Computed values

With r²SCAN+D3(BJ)-ATM, we obtain for a neutral O interstitial in Mg₃Pd intermetallic (space group P6₃cm, no. 185) (24-atom supercell, Mg-rich conditions) (remark: doubtful: it includes the strain energy of another functional's geometry) a formation energy of -4.0 eV. With HISS, we obtain for the (10-10) surface plane of Au₂AgZn intermetallic (space group R-3m, no. 166) (film thickness 8.4 Å) (remark: doubtful: it includes the strain energy of another functional's geometry) a surface energy of 0.9 J/m². Calculations on the (110) La₂AuP₂O surface (space group C2/m, no. 12) (film thickness 8.0 Å) with HSEsol+SOC yield a computed band gap of 0.8 eV. Experiment gives SrRuO3 (Pnma) an ordered moment of 1.4 μB (for Ru, neutron powder diffraction). With PBEsol+SOC, we obtain for tetragonal SRO (space group I4/mcm, no. 140) a density of states within about 0.4 eV of the Fermi level of 0.561 states/eV per atom, a largest spin moment on one atom of 1.146 μB and a largest orbital moment on one atom, in size of 0.005 μB. With TM, we obtain for VPtSe₃Te (space group Pm, no. 6) a net magnetic moment of 0.2 μB per atom. Calculations on a substitutional O impurity at the C site (site 1 of 3) in tungsten molybdenum carbide (W₄MoC₅) (space group P-6m2, no. 187) (5% O substitution) with vdW-DF2 yield a density of states within about 0.4 eV of the Fermi level of 0.132 states/eV per atom. Calculations on RuRhNi₂Cu₈ intermetallic (space group I4/mmm, no. 139) with PET-OMat-S (machine-learned potential) yield a shear modulus (Hill average) of 57.71 GPa, a Young's modulus (Hill average) of 155.5 GPa, a highest zone-centre vibration of the computed cell of 264.2 cm⁻¹, an energy of mixing from RhNiCu4 and RuNiCu4 in the P4/mmm structure of 11.46 meV/atom, a Poisson's ratio (Hill average) of 0.347 and a longitudinal speed of sound in a polycrystal of 5.091 km/s. Calculations on calcium gold copper germanide (CaAuCuGe₂) (space group I-4m2, no. 119) with PET-OMAD-S (machine-learned potential) yield a lowest optical phonon at the zone centre (negative if imaginary) of 21.23 cm⁻¹. Calculations on neutral Pt on the Sn site in TiPt₆Sn intermetallic (space group P4/mmm, no. 123) (simulation box of 32 atoms) with WC yield a density of states within about 0.4 eV of the Fermi level of 0.592 states/eV per atom. Calculations on the (010) surface plane of hafnium vanadium oxide (HfVO₄) (space group P2/c, no. 13) (film thickness 15.3 Å) with HSE06 yield a computed band gap of 2.1 eV. With HSE06, we obtain for FePd₂Zn intermetallic (space group P4/mmm, no. 123) a computed band gap of 0.0 eV. Calculations on the (110) surface plane of Fe₆CoPt₂Ni intermetallic (space group P4mm, no. 99) (film thickness 3.8 Å) with HSE06 (remark: doubtful: it includes the strain energy of another functional's geometry) yield a surface energy of 2.1 J/m². With LDA, we obtain for a substitutional I impurity at the Se site in W₃Se₂Te₄ (space group P-6m2, no. 187) (1 out of 8) (remark: doubtful) a net spin moment of the cell of 0.002 μB and a largest spin moment on one atom of 0.000 μB. Calculations on Ca4Fe4P4CN3 (space group I4mm) with PBEsol yield a density of states within about 0.4 eV of the Fermi level of 0.437 states/eV per atom and an energy of mixing from CaFePN and CaFePC in the P4/nmm structure of -10.59 meV/atom. Calculations on a slab cut parallel to the (001) plane of strontium technetium oxide (Sr₂TcO₄) (~13 Å thick) with r²SCAN yield a density of states within about 0.2 eV of the Fermi level of 0.319 states/eV per atom. With LDA, we obtain for Pd₂AuCu₂ intermetallic (space group Cmcm, no. 63) a density of states within about 0.4 eV of the Fermi level of 0.630 states/eV per atom.